Within DD-RSH-CAM, β-PbO in Pbcm, #57 (at 4 GPa) is found to have a calculated E_g (direct) of 3.050 eV. Measurements on PbO (P4/nmm) at ambient pressure find a smallest direct gap of 2.84 eV (300 K, optical absorption).
the Fe-Al compound Fe5Al3 in Im-3m, #229 was studied in PBEsol, where its density of states within about 0.2 eV of the Fermi energy equals 0.965 states/eV per atom, its DOS spin polarization near E_F equals -43.59 %, its maximum site-projected spin moment equals 2.129 μB, its magnetocrystalline anisotropy energy (MAE, easy axis positive) equals 0.000 meV per atom, its K_MCA (> 0 for an easy axis) equals 0.000 MJ/m³ and its orbital contribution to the magnetic moment of the most magnetic element equals 0.032 μB.
LiLuNiSn in F-43m was studied in r2SCAN, where its formation energy equals -0.61 eV per atom.
alpha′-InAg3 in Pm-3m, #221 (+2.4% uniaxial strain along [110]) was studied in vdW-DF2, where its density of states within about 0.2 eV of the Fermi energy equals 0.350 states/eV per atom, its average band velocity magnitude at E_F equals 10.78 10⁵ m/s, its strain-induced change in total energy equals 0.179 meV per atom and its σ (uniaxial, tension positive) equals 0.401 GPa.